First-principles data

With PBEsol, we obtain for MgSn3 in Pm-3m a volume of 24.9 Å³/atom.
With GFN1-xTB (tight binding), we obtain for ZrMo2SnSe8 in P2/m, no. 10 (remark: doubtful: it relaxed to a cell whose proportions differ from the given one's by over 8%; without LO-TO splitting) a top optical phonon of 293 cm-1.
With r²SCAN+D3(BJ), we obtain for C20H16Br2 in P-1, no. 2 (at 6 GPa) a hole mass (harmonic mean over directions) of 1.730 m_e.
With PBEsol, we obtain for YWO4 in Cmmm, no. 65 ((010)-plane biaxial strain: +3%) a volume of 13.4 Å³/atom.
With PBEsol, we obtain for Ba2IrCuAl4 in Amm2 an energy of formation of -0.41 eV/atom.
Calculations on MoCo2NiSi5 in Cm, no. 8 with r²SCAN yield a volume of 13.2 Å³/atom.
With vdW-DF-cx, we obtain for LaScAl2O6 in Imm2, no. 44 ((001)-plane biaxial strain: +1.6%) a theoretical smallest direct gap of 3.751 eV.
With r²SCAN, we obtain for Pb5SSe4 in C2/m (+2% biaxial strain in the (001) plane, other dimensions held) a theoretical band gap of 0.70 eV.
Calculations on Cu3Au-type VIr3 (at 2 GPa) with HSE06 yield a volume of 13.5 Å³/atom. Experiment gives VIr3 (Pm-3m) at ambient pressure a volume of 13.85 Å³/atom (diffraction).
With r²SCAN, we obtain for dialuminum triselenide in Pna21, no. 33 a longest distance from Se to its first shell of neighbours of 3.245 Å.
Calculations on Li2BeSnSe4 in I-4, no. 82 (at 1 GPa) with SG4 (remark: doubtful) yield a mean electron mass of 0.29 m_e.
With r²SCAN+D3(BJ), we obtain for ZnHg3P8 in C2/m, no. 12 ((100)-plane biaxial strain: -0.75%) a lattice constant a of 9.556 Å, a lattice constant b of 6.524 Å, a lattice constant c of 7.765 Å, a density of 6.401 g/cm³, a mean distance to the nearest neighbour of 2.279 Å and a shortest distance from Hg to its first shell of neighbours of 2.474 Å.
Calculations on YRh2Al2 in I4/mmm, no. 139 (in the YCo2Al2 lattice) with r²SCAN yield a theoretical band gap of 0.00 eV.
With rev-vdW-DF2, we obtain for TaSn2S2Se4 in C2/m a volume of 24.4 Å³/atom.
With optPBE-vdW, we obtain for MgCd3S4 in P21/m, no. 11 a volume of 20.3 Å³/atom.
Calculations on Sn2Ge3O8 in C2/m, no. 12 (in the Zn2Ge3O8 lattice) with PBEsol yield a theoretical band gap of 1.53 eV.
Calculations on BaAg2AlSe4 in I222 with PBEsol yield an energy of formation of -0.83 eV/atom.
With HSE06+D3(BJ), we obtain for C6H5ClN2 in P-1 (remark: doubtful: the cell isn't fully relaxed) a theoretical smallest direct gap of 3.561 eV and a hole mass (harmonic mean over directions) of 4.293 m_e.
With MS-B86bl, we obtain for ScTe2 in Immm, no. 71 a density of states within about 0.2 eV of the Fermi level of 0.309 states/eV per atom.
Calculations on Mn5FePt2Ni8 in P-1, no. 2 ((001)-plane biaxial strain: -1%) with r²SCAN (remark: doubtful) yield an energy relative to the unstrained cell of 2.561 meV/atom and a mean in-plane stress, positive in tension of -3.365 GPa.
With PET-OMAD-S (machine-learned potential), we obtain for Hf7AlC2N2 in Pmm2, no. 25 ((001)-plane biaxial strain: -1.5%) an energy relative to the unstrained cell of 8.787 meV/atom and a mean in-plane stress, positive in tension of -6.355 GPa.
With r²SCAN, we obtain for CaCoIn in Pnma (at 1.5 GPa) a density of states within about 0.4 eV of the Fermi level of 0.949 states/eV per atom.
With BEEF-vdW, we obtain for Ag3TlZrS4 in P-43m a bulk modulus of 28 GPa.
Calculations on Pb2FeTaO6 in P4/mmm with MS2 (remark: not the ground state; doubtful) yield a volume of 12.3 Å³/atom.
Calculations on Zn3P2O8 in P-1, no. 2 with HSE06 yield a theoretical smallest direct gap of 5.478 eV, a shear modulus (Hill average) of 40.16 GPa, a Young's modulus (Hill average) of 102.9 GPa, a Poisson's ratio (Hill average) of 0.281, a longitudinal speed of sound in a polycrystal of 5.529 km/s and a transverse speed of sound in a polycrystal of 3.050 km/s.
With r²SCAN, we obtain for RaIrPdSe6 in P-6m2, no. 187 (remark: doubtful: the cell's symmetry or starting geometry may have kept it from a lower structure) an energy of formation of -0.49 eV/atom.
With MACE-MPA-0 (machine-learned potential), we obtain for Ta3Nb4 in I4/mmm, no. 139 a shear modulus (Hill average) of 14.33 GPa, a Young's modulus (Hill average) of 41.81 GPa, an elastic constant C11 of 228.6 GPa, an elastic constant C12 of 142.1 GPa, an elastic constant C13 of 142.5 GPa and an elastic constant C33 of 233.2 GPa.
Calculations on FePt3Cu2 in P4/mmm with LDA (remark: doubtful: it includes the strain energy of another functional's geometry) yield an energy of formation of -0.08 eV/atom.
With vdW-DF-cx, we obtain for BaLuP2O8 in P-3m1 a density of states within about 0.4 eV of the Fermi level of 0.748 states/eV per atom.
With r²SCAN, we obtain for Ti3Pt in Pm-3m (remark: without LO-TO splitting) a top optical phonon of 297 cm-1.
Calculations on gadolinium stannate in C2/m, no. 12 with r²SCAN yield a net moment of 1.27 μB/atom.
Calculations on FeCo2NiPd in P-1, no. 2 (P-1 ordered phase, 60% dissimilar pairs) with r²SCAN yield a density of states within about 0.4 eV of the Fermi level of 0.847 states/eV per atom, a spin polarisation near the Fermi level of -69.84 % and a largest spin moment on one atom of 2.946 μB.